{"formula": "tetragonal Co4CuAl5", "sg": "No. 123", "xc": "PET-OMat-S (machine-learned potential)", "formation energy [eV per atom]": -0.53}
{"formula": "monoclinic AlB3P3As", "sg": "No. 8", "xc": "DFT-PBEsol", "average electron effective mass [m_0]": 0.36}
{"formula": "tetragonal CaSb2O4", "sg": "No. 139", "xc": "TASK", "average electron effective mass [m_0]": 0.34}
{"formula": "orthorhombic Sr4In2Zn6Sn3Ge5", "sg": "No. 42", "xc": "DFT (LDA)", "remark": "doubtful", "near-Fermi-level density of states (DOS, window half-width ≈ 0.4 eV) [states/eV per atom]": 0.215}
{"formula": "monoclinic ZnN2", "sg": "No. 12", "xc": "RPA@r2SCAN", "formation energy [eV per atom]": 0.32}
{"formula": "Ru2NiAl3", "sg": "P4/mmm", "xc": "rSCAN", "near-Fermi-level density of states (DOS, window half-width ≈ 0.2 eV) [states/eV per atom]": 0.531}
{"formula": "orthorhombic Ta5Sn", "sg": "No. 65", "xc": "PET-MAD-S 1.6 (machine-learned potential)", "remark": "without LO-TO splitting", "ω_max(Γ) [1/cm]": 200}
{"formula": "orthorhombic Co2Cu3Al3", "sg": "No. 47", "xc": "SOGGA", "remark": "doubtful: it includes the strain energy of another functional's geometry", "formation energy [eV per atom]": -0.22}
{"formula": "monoclinic C24H16S2", "sg": "No. 14", "case": "at p = 0.5 GPa", "measured": "C24H16S2 (P21/c) at ambient pressure: volume = 10.14 Å³/atom (293 K, diffraction)", "xc": "r2SCAN+D3(BJ)-ATM", "volume per atom [Å3/atom]": 9.3}
{"formula": "Cu2InAlSe4", "sg": "Aem2", "xc": "DFT-PBEsol", "formation energy [eV per atom]": -0.47}
{"formula": "monoclinic Au2MgSiS3Se", "sg": "No. 8", "xc": "DFT-PBEsol", "average electron effective mass [m_0]": 0.48}
{"formula": "cubic ZnRhTe", "sg": "No. 216", "case": "biaxially strained by +1.2% in the (110) plane", "xc": "vdW-DF2", "mean Fermi velocity ⟨vF⟩ [10⁵ m/s]": 5.016, "strain energy per atom [meV per atom]": 1.070, "average in-plane stress (tensile positive) [GPa]": 0.615}
{"formula": "A-type lanthanum sesquioxide", "measured": "band gap = 6.0 eV (approximate)", "xc": "optB88-vdW", "calculated Eg [eV]": 3.82}
{"formula": "Cu7Cd", "sg": "Fm-3m", "xc": "SevenNet-0 (machine-learned potential)", "longitudinal wave speed cL in a polycrystal [km/s]": 4.122, "speed of sound (shear waves, polycrystal) [km/s]": 1.784, "Debye characteristic temperature from elastic data [K]": 255.5}
{"formula": "α-elemental nitrogen", "sg": "No. 205", "case": "uniaxially strained by -1.2% along [110]", "measured": "N2 (Pa-3): optical gap = 8.5 eV (film, 6 K, VUV absorption)", "xc": "HSE06+D3(BJ)", "calculated Eg [eV]": 9.40}
{"formula": "tetragonal AgSc2CSn", "sg": "No. 123", "xc": "DFT-HSE06", "remark": "doubtful: it includes the strain energy of another functional's geometry", "formation energy [eV per atom]": -0.39}
{"formula": "orthorhombic Ta2Nb3Au", "sg": "No. 65", "xc": "vdW-DF-C09", "formation energy [eV per atom]": -0.05}
{"formula": "cubic Zr4Rh4Sb3As", "sg": "No. 215", "xc": "SevenNet-l3i5 (machine-learned potential)", "K0 [GPa]": 138}
{"formula": "monoclinic Zr2Ag2ZnF14", "sg": "No. 12", "xc": "DFT-HSE06", "formation energy [eV per atom]": -2.82}
{"formula": "monoclinic ZrW2HfC4", "sg": "No. 12", "xc": "vdW-DF2", "volume per atom [Å3/atom]": 12.1}
{"formula": "Cu10AlIn", "sg": "P-62m", "case": "+1% biaxial strain in the (0001) plane", "xc": "DFT-r2SCAN", "near-Fermi-level density of states (DOS, window half-width ≈ 0.4 eV) [states/eV per atom]": 0.273, "strain energy per atom [meV per atom]": 1.842, "average in-plane stress (tensile positive) [GPa]": 2.733}
{"formula": "VCu3", "sg": "P63/mmc", "xc": "DFT-PBEsol", "remark": "not the ground state", "net magnetic moment μ [μ_B/atom]": 0.39}
{"formula": "orthorhombic PbSnS2", "sg": "No. 38", "case": "biaxially strained by +0.5% in the (001) plane", "xc": "rVV10", "remark": "doubtful", "average electron effective mass [m_0]": 0.16}
{"formula": "tetragonal CTe2 (carbon ditelluride)", "sg": "No. 136", "xc": "SCAN+rVV10", "calculated minimum direct band gap [eV]": 1.174}
{"formula": "trigonal CdZn5S5Se", "sg": "No. 156", "xc": "RS-DDH", "calculated minimum direct band gap [eV]": 2.680}
{"formula": "monoclinic Si (elemental silicon)", "sg": "No. 12", "case": "biaxially strained by +1.2% in the (010) plane", "measured": "unstrained Si (Fd-3m): highest zone-centre phonon = 523 cm⁻¹ (298 K, Raman scattering)", "xc": "DFT-PBEsol", "remark": "without LO-TO splitting", "ω_max(Γ) [1/cm]": 520}
{"formula": "rhombohedral V3Cr2C2N3", "sg": "No. 160", "xc": "DFT-r2SCAN", "net magnetic moment μ [μ_B/atom]": 0.69}
{"formula": "Cd5S2Se2Te", "sg": "P1", "case": "Cm order with 47% unlike pairs", "xc": "DFT-r2SCAN", "calculated Eg [eV]": 0.00}
{"formula": "tetragonal URuGa5", "sg": "No. 123", "xc": "DFT (LDA)", "remark": "not the ground state", "net magnetic moment μ [μ_B/atom]": 0.17}
{"formula": "SiSn", "sg": "P63/mmc", "xc": "DFT-r2SCAN", "near-Fermi-level density of states (DOS, window half-width ≈ 0.2 eV) [states/eV per atom]": 0.484, "mean Fermi velocity ⟨vF⟩ [10⁵ m/s]": 10.88, "energy difference ΔE with respect to the P3m1 phase [meV per atom]": 347.3}
{"formula": "monoclinic Sr4Mg4SnPb3", "sg": "No. 6", "case": "with the lattice vectors of Sr4Mg4Ga3Sn", "xc": "HLE17", "near-Fermi-level density of states (DOS, window half-width ≈ 0.4 eV) [states/eV per atom]": 0.137}
{"formula": "cubic CrCu3", "sg": "No. 221", "xc": "WC", "remark": "not the ground state", "net magnetic moment μ [μ_B/atom]": 1.02}